Computed values

formula & method & volume [Å³ per atom] & experiment \\
\hline
1T-NiTe2 & AM05 & 22.3 & volume 22.94 Å³/atom (diffraction) \\